DFT-r2SCAN gives monoclinic lanthanum disilicate (La2Si2O7) (space group C2/m, #12) an atomic volume of 14.7 Å³/atom. Experiment gives La2Si2O7 (P-1) a volume of 13.17 Å³/atom (diffraction). PET-MAD-S 1.6 (machine-learned potential) gives orthorhombic Ag5 La4 Zn1 (space group Amm2, #38) an atomic volume of 25.8 Å³/atom. optB88-vdW gives monoclinic Co2 Ge1 Pt2 Si3 (space group Pm, #6) an atomic volume of 14.1 Å³/atom. DFT-PBEsol predicts that WCoSi (space group F-43m) has an atomic volume of 13.9 Å³/atom. DFT-r2SCAN predicts that trigonal Au1 In2 Ni2 (space group P3m1, #156) (pressure: 8 GPa) has an atomic volume of 15.9 Å³/atom. r2SCAN+rVV10 predicts that monoclinic O8 Pb3 Sb2 (space group C2/m, #12) has an atomic volume of 16.0 Å³/atom. DFT-r2SCAN predicts that orthorhombic Al1 Ge1 Hf1 (space group Cmcm, #63) ((001)-plane biaxial strain: -1.5%) has an atomic volume of 17.4 Å³/atom. rVV10 predicts that trigonal discandium carbide (Sc2C) (space group P-3m1, #164) ((0001)-plane biaxial strain: -0.75%) has an atomic volume of 17.8 Å³/atom. DFT-r2SCAN gives AgIn5 (space group Cmmm) (-0.8% biaxial strain in the (100) plane) an atomic volume of 24.2 Å³/atom. MACE-MPA-0 (machine-learned potential) gives tetragonal Al1 Ni4 Zr5 (space group P4/m, #83) an atomic volume of 17.2 Å³/atom. HSE06+D3 predicts that C9H9NO2 (space group P-1) (+2.4% biaxial strain in the (001) plane) has an atomic volume of 9.2 Å³/atom. In the lab, unstrained C9H9NO2 (P-1) shows a volume of 9.20 Å³/atom (150 K, diffraction). DFT-PBEsol gives trigonal Fe2 O6 Sr1 (space group P-31m, #162) (remark: not the ground state) an atomic volume of 12.4 Å³/atom. DFT-r2SCAN gives monoclinic Mn1 O6 Y2 Zn1 (space group C2/m, #12) (non-spin-polarized) an atomic volume of 11.0 Å³/atom. DFT-r2SCAN gives tetragonal Nb7 Sn1 (space group I4/mmm, #139) an atomic volume of 18.5 Å³/atom. DFT-HSE06 gives orthorhombic Ag1 Cu3 (space group Pmm2, #25) an atomic volume of 13.6 Å³/atom. DFT-r2SCAN predicts that orthorhombic In2 La1 Pt1 (space group Cmcm, #63) has an atomic volume of 23.8 Å³/atom.